DFT results

When CdS (P63mc) is measured, the electron affinity is 4.8 eV (single crystal, photoemission). HSE12s predicts that the (11-20) surface of CdS (space group R3m) (10.3 Å film) has a conduction band minimum below the vacuum level of 3.96 eV. HISS predicts that a Cs2AuMnBr6(100) slab (space group I4/mmm) (15.4 Å film) has a conduction band minimum below the vacuum level of 5.71 eV. DFT-r2SCAN gives the (010) surface of Y2BiSbO8 (space group Cmmm) (7.2 Å film) a conduction band minimum below the vacuum level of 6.28 eV. DFT-r2SCAN predicts that an ordered In0.75Al0.25As(11-20) slab (space group P3m1) (8.4 Å film) has a conduction band minimum below the vacuum level of 3.83 eV. r2SCAN+D3(BJ) predicts that a two-dimensional (2D) nanosheet of In2Ga4Te3S3 (remark: doubtful) has a conduction band minimum below the vacuum level of 4.00 eV. DFT-r2SCAN gives an ordered CaCuP0.5As0.5(11-20) slab (space group P-6m2) (4.1 Å film) a conduction band minimum below the vacuum level of 2.81 eV. vdW-DF2 predicts that a KPdH(100) slab (space group Cmcm) (10.9 Å film) has a conduction band minimum below the vacuum level of 2.95 eV. AM05 predicts that an ordered CdSe0.6Te0.4(010) slab (space group R3m) (6.6 Å film) has a conduction band minimum below the vacuum level of 3.71 eV. DFT-PBEsol gives a TlAlPo2(101) slab (space group I4/mcm) (10.7 Å film) a conduction band minimum below the vacuum level of 3.86 eV. HSEsol gives a TlCdSbCl6(11-20) slab (space group P312) (10.2 Å film) a conduction band minimum below the vacuum level of 3.44 eV. r2SCAN+rVV10 gives a two-dimensional (2D) nanosheet of CaI2 a conduction band minimum below the vacuum level of 2.67 eV. Experimentally, SnO (P4/nmm) has an electron affinity of 3.8 eV (printed film about 4 nm thick, UPS). DFT-HSE06 predicts that a SnO(010) slab (space group P2_12_12_1) (5.4 Å film) has a conduction band minimum below the vacuum level of 2.84 eV.